Calculations on the (221) surface of WMo2Re [Fm-3m] with r2SCAN meta-GGA yield a surface energy σ of 3.3 J m-2.
With r²SCAN+D4, with independent particles, we obtain for Mo₂WB₃ [Cmcm] an imaginary part of the film's refractive index at 248 nm of 2.48 and a real part of the film's complex refractive index at 248 nm of 3.24.
Experimentally, Al2CaO4 (P21/c) has a volume of 12.73 Å³/atom (diffraction). With r2SCAN meta-GGA, we obtain for Al₂CaO₄ [P6₃mc] a cell volume per atom of 19 Å³/atom.
With r2SCAN meta-GGA, we obtain for SbPo₂Te₂ [R3̄m] a root mean square Fermi velocity of 11.27 10⁵ m/s, a plasma frequency along the a axis of 7.76 eV, a Drude plasma frequency for E ∥ b of 7.76 eV and a c-axis plasma energy ħω_p of 6.02 eV.
With r2SCAN meta-GGA, we obtain for Al₂Si₇C₇N₂ [P3m1] a shear modulus of 180 GPa and a Young's modulus E of 426 GPa.
With r²SCAN+rVV10, we obtain for Bi₃LaSr₃ [Cc] a lattice thermal conductivity along the a axis at 300 K from the Boltzmann transport equation with r2SCAN of 1.19 W/m·K, a BTE-calculated b-direction phonon thermal conductivity κph at 300 K in r2SCAN of 1.20 W/m·K, a c-axis lattice thermal conductivity at 300 K from the Boltzmann transport equation with r2SCAN of 1.25 W/m·K, a phonon mean free path at 50% cumulative lattice thermal conductivity at 300 K (BTE, r2SCAN) of 21.6 nm, a r2SCAN-BTE orientationally averaged lattice thermal conductivity at 300 K in the isotopically pure limit of 1.21 W/m·K and a proportion of heat-carrying phonon scattering due to four-phonon interactions in an r2SCAN BTE calculation at 300 K of 6.7 %.
Calculations on Be2SiS4 [I-4] with HSE06 hybrid DFT yield a computed direct band gap of 3.54 eV.
With the Boltzmann equation for a metal (r²SCAN, scaled by Ziman's formula, with PBEsol's spin-orbit correction), we obtain for Hf4B2N3 [P-3m1] (spin-orbit: if heavy) a ρph(77 K) from Ziman's formula (r2SCAN, with any SOC correction) of 3.18 μΩ·cm.
Calculations on CdZnSiTe2Se2 [C2] with r2SCAN meta-GGA yield a formation energy per atom of -0.5 eV per atom.
Calculations on Cr₂SrO₇ [P2₁/c] (treated as non-magnetic) with r2SCAN meta-GGA yield a formation energy per atom of -2.2 eV per atom.
Calculations on CsAsS [C2/m] with HSE06+D3 yield a net spin moment of 0.0 μB/atom.
Calculations on VCs₂SbO₆ [Pnma] (temperature: 300) with r2SCAN meta-GGA yield a largest eigenvalue of κ_lat (r2SCAN, phonon BTE, T = 300 K) of 2.49 W/m·K, a r2SCAN-BTE orientationally averaged lattice thermal conductivity at 300 K in the isotopically pure limit of 1.32 W/m·K, a proportion of heat-carrying phonon scattering due to four-phonon interactions in an r2SCAN BTE calculation at 300 K of 14.3 %, a phonon mean free path at 50% cumulative lattice thermal conductivity at 300 K (BTE, r2SCAN) of 5.8 nm, a lattice thermal conductivity along the a axis at 300 K from the Boltzmann transport equation with r2SCAN of 0.90 W/m·K and a BTE-calculated b-direction phonon thermal conductivity κph at 300 K in r2SCAN of 2.49 W/m·K.
Calculations on IrScS₃ [Pnma] with r2SCAN meta-GGA yield a density of 6.38 g/cm^3, an energy above the lowest-energy combination of other phases of 139 meV per atom and a cohesive energy of the solid of 5.22 eV per atom.
With r2SCAN meta-GGA, we obtain for Ga₂CuMg [P4₂/mnm] a plasma frequency anisotropy ωp,mid/ωp,max along the principal axes of 1, a flat-surface solar absorptance of 21 %, a visible light transmittance of a film 10 nm thick of 16 %, a localized surface plasmon resonance quality factor −ε1/ε2 at 532 nm of 0.92, a R(532 nm) of 74 % and a polarization contrast in reflectance at 532 nm of 1 points.
Calculations on MgDy [Pm3̄m] with r²SCAN, quasi-harmonic to first order yield an average linear CTE at 300 K (r2SCAN) of 12.6 ×10⁻⁶ K⁻¹, a r2SCAN average linear TEC in the range 300–1000 K of 13.2 ×10⁻⁶ K⁻¹, a r2SCAN Grüneisen parameter γ at 300 K of 1.08 and a thermal pressure coefficient αK_T at 300 K calculated with r²SCAN of 1.62 MPa/K.
Calculations on Sb₂SeS₂ [R3m] with r²SCAN+rVV10 yield a formation energy per atom of -0.3 eV per atom.